First-principles data

HSE06 predicts that Se substituting for Ge in MgGeP2 (space group I-42d) (12.5% Se) has a length of lattice vector a of 5.771 Å, a c of 10.74 Å, an average nearest-neighbor distance at the 4-coordinate dopant site of 2.504 Å and a change in average atomic volume of 1.483 %.
r2SCAN+rVV10 gives vanadium incorporated on the Bi sublattice (next to 3 S) in Bi₃Te₂S (space group P-3m1, trigonal) (substitution level 1/18) a length of lattice vector a of 4.285 Å, a c of 23.78 Å, an average nearest-neighbor distance at the 3-coordinate dopant site of 2.407 Å and a change in average atomic volume of -1.789 %.
r2SCAN gives Co incorporated on the Ni sublattice in HfNi₄Au (space group F-43m, cubic) (substitution level 1/16) a length of lattice vector a of 6.757 Å, an average nearest-neighbor distance at the 6-coordinate dopant site of 2.378 Å and a change in average atomic volume of 0.341 %.
r2SCAN gives ZrVMn₄ (space group F-43m, cubic) (remark: doubtful) a length of lattice vector a of 6.958 Å.
r2SCAN gives V₂CoNiSi₂ (space group R-3m, rhombohedral) a length of lattice vector a of 3.866 Å and a c of 18.84 Å.
r2SCAN predicts that Si incorporated on the Ga sublattice in PbGaBO₄ (space group Pnma, orthorhombic) (substitution level 1/4) has a length of lattice vector a of 6.866 Å, a unit-cell edge length b of 5.838 Å, a c of 8.133 Å, an average nearest-neighbor distance at the 6-coordinate dopant site of 1.816 Å and a change in average atomic volume of -5.391 %.
r2SCAN predicts that Bi incorporated on the Sn sublattice in Cd₂SnGeP₄ (space group I-4, tetragonal) (substitution level 1/4) has a length of lattice vector a of 5.863 Å, a c of 11.33 Å, an average nearest-neighbor distance at the 4-coordinate dopant site of 2.687 Å and a change in average atomic volume of 1.502 %.
r2SCAN gives S incorporated on the Se sublattice in chalcopyrite CGSe (space group I-42d, tetragonal) (substitution level 1/16) a length of lattice vector a of 5.593 Å, a c of 11.05 Å, an average nearest-neighbor distance at the 4-coordinate dopant site of 2.305 Å and a change in average atomic volume of -0.976 %.
PBEsol predicts that Ir incorporated on the Co sublattice (next to 9 Co and 3 Mo) in MoRu₆Co₃ (space group P3m1, trigonal) (11.1% Ir-doped) has a length of lattice vector a of 2.669 Å, a c of 20.82 Å, an average nearest-neighbor distance at the 12-coordinate dopant site of 2.624 Å and a change in average atomic volume of 0.813 %.
HSE06 gives Se substituting for S in KAuCdS2 (space group P2/c) (1 in 12) a length of lattice vector a of 5.608 Å, a unit-cell edge length b of 7.006 Å, a c of 7.173 Å, an average nearest-neighbor distance at the 3-coordinate dopant site of 2.618 Å and a change in average atomic volume of 0.821 %.
r2SCAN+rVV10 gives As incorporated on the P sublattice in chromium phosphorus tetrasulfide (CrPS₄) (space group C2/m, monoclinic) (substitution level 1/6) a length of lattice vector a of 10.95 Å, a unit-cell edge length b of 7.268 Å, a c of 6.154 Å, an average nearest-neighbor distance at the 4-coordinate dopant site of 2.181 Å and a change in average atomic volume of 0.657 %.
PBEsol predicts that Pd incorporated on the Cu sublattice in La₃Cu₂Zn₇ (space group C2/m, monoclinic) (substitution level 1/6) has a length of lattice vector a of 9.385 Å, a unit-cell edge length b of 5.419 Å, a c of 9.199 Å, an average nearest-neighbor distance at the 6-coordinate dopant site of 2.600 Å and a change in average atomic volume of 0.540 %.
r2SCAN predicts that YAuGa₆ (space group P4/mmm, tetragonal) has a length of lattice vector a of 4.474 Å and a c of 7.641 Å.
r2SCAN gives As incorporated on the N sublattice (site 4 of 4) in GaAl₃N₄ (space group Cc, monoclinic) (substitution level 1/16) a length of lattice vector a of 10.96 Å, a unit-cell edge length b of 6.341 Å, a c of 5.496 Å, an average nearest-neighbor distance at the 4-coordinate dopant site of 2.211 Å and a change in average atomic volume of 5.545 %.
r2SCAN predicts that YZr₂Pt₉ (space group P4/mmm, tetragonal) has a length of lattice vector a of 4.046 Å and a c of 12.14 Å.
HSE06 predicts that Pb incorporated on the Sb sublattice in InSbO₃ (space group R3m, rhombohedral) (substitution level 1/7) has a length of lattice vector a of 5.954 Å, a c of 7.739 Å, an average nearest-neighbor distance at the 3-coordinate dopant site of 2.168 Å and a change in average atomic volume of -0.022 %.
r2SCAN predicts that KInP₂S₇ (space group C2, monoclinic) has a length of lattice vector a of 8.812 Å, a unit-cell edge length b of 10.08 Å and a c of 6.481 Å. Measurements on it find a = 8.751, b = 9.969 Å (X-ray diffraction, on the paper's own axes).
HSE06 predicts that Ge incorporated on the B sublattice in SrCu₂B₂O₆ (space group I4/mcm, tetragonal) (substitution level 1/8) (remark: not the ground state) has a length of lattice vector a of 9.052 Å, a c of 6.832 Å, an average nearest-neighbor distance at the 3-coordinate dopant site of 1.769 Å and a change in average atomic volume of 1.736 %.
r2SCAN predicts that Ti3WMo2B4 (space group Amm2) has a length of lattice vector a of 3.158 Å, a unit-cell edge length b of 8.448 Å and a c of 8.467 Å.
r2SCAN gives Al₄As₃Sb (space group P3m1, trigonal) a length of lattice vector a of 4.091 Å and a c of 26.98 Å.
r2SCAN gives Hg incorporated on the Zn sublattice in Mg₂Zn₃Al (space group R-3m, rhombohedral) (substitution level 1/12) a length of lattice vector a of 5.250 Å, a c of 12.74 Å, an average nearest-neighbor distance at the 6-coordinate dopant site of 2.745 Å and a change in average atomic volume of 2.359 %.
r2SCAN gives Pb₇SeTe₆ (space group I4/mmm, tetragonal) a length of lattice vector a of 4.590 Å and a c of 45.38 Å.
HSE06 gives Ag incorporated on the In sublattice in indium orthoniobate (InNbO₄) (space group P2/c, monoclinic) (25% Ag-doped) a length of lattice vector a of 4.828 Å, a unit-cell edge length b of 5.792 Å, a c of 5.145 Å and a change in average atomic volume of -0.201 %.
HSE06+D3 predicts that Pt₄S₃Se₅ (space group Pm, monoclinic) has a length of lattice vector a of 5.226 Å, a unit-cell edge length b of 3.639 Å, a c of 12.62 Å, a crystal density of 8.801 g/cm³, a mean nearest-neighbor separation of 2.424 Å and a lattice angle β of the conventional cell of 90.37 degrees.